DFT results

crystal & symmetry & system & method & result & experimental value \\
\hline
beryllium selenide & P4₂/mnm, #136 & +2% strain along [001], no Poisson relaxation & PBEsol0 & calculated bandgap energy 4.33 eV & unstrained BeSe (F-43m): band gap = 4.2 eV \\
W₃Cu & Pm3̄n, #223 & - & DFT (PBEsol) & formation energy per atom 0.28 eV atom⁻¹ & - \\
M-fergusonite lutetium niobate & - & - & DFT (PBEsol) & calculated smallest valence-to-conduction band gap at the same k-point 3.676 eV & - \\
Be₄Si₃CN₈ & C2, #5 & -3.6% strain along [001], no Poisson relaxation & EV93 & calculated bandgap energy 3.92 eV & - \\
MoSi & P4/nmm, #129 & - & r2SCAN-L & N(E) within ~0.2 eV of EF 0.367 states/eV per atom & - \\
Th4N4ClF3 & Cm & - & r2SCAN meta-GGA & V/N 18.3 A^3/atom & - \\
Ga4N3As & Pmm2 & - & r2SCAN meta-GGA & formation energy per atom -0.36 eV atom⁻¹ & - \\
ZnHg₃Te₄ & R3m, #160 & - & HSE12s & calculated bandgap energy 0.37 eV & - \\
rubidium cadmium chloride & P6₃/mmc, #194 & ε_biax = -0.75% in the (101̄0) plane & HSE06 hybrid DFT & wavenumber of the lowest-lying optical phonon at the Brillouin zone centre (negative if imaginary) -26.09 1/cm & - \\
B2 iron monoaluminide & - & - & DFT (PBEsol) & N(E) within ~0.4 eV of EF 1.167 states/eV per atom; spin polarisation in the vicinity of the Fermi level -58.91 %; largest atomic spin magnetic moment 0.722 μ_B & ordered moment = 0 μB (for Fe) \\
InGa₂P₃ & P3m1, #156 & - & DFT (PBEsol) & V/N 21.8 A^3/atom & - \\
NbSnSSe₃ & P3m1, #156 & - & PBEsol+DMFT & largest paramagnetic-state d-shell local moment at long times 0.282 μ_B; maximum equal-time d-shell moment 1.710 μ_B; ratio of the quasiparticle effective mass to the band mass 1.160 & - \\
AuCa & Cmcm, #63 & - & DFT-LDA & N(E) within ~0.2 eV of EF 0.553 states/eV per atom & - \\
Sc3Co2Pd & P4/mmm & - & HSE12 & calculated bandgap energy 0.00 eV & - \\
Ca₆ZrSe₈ & Fm3̄m, #225 & ε_biax = -2.25% in the (001) plane & r2SCAN meta-GGA & wavenumber of the lowest-lying optical phonon at the Brillouin zone centre (negative if imaginary) 74.90 1/cm & - \\
InAlN₂ & P3m1, #156 & +0.5% [0001] uniaxial strain & HSE06@PBE & calculated bandgap energy 2.01 eV & Al0.5In0.5N (alloy, wurtzite, P63mc): optical gap = 2.56 eV (film, sputtered on sapphire, degenerate n-type 10^20-10^21 cm-3, Burstein-Moss shifted) \\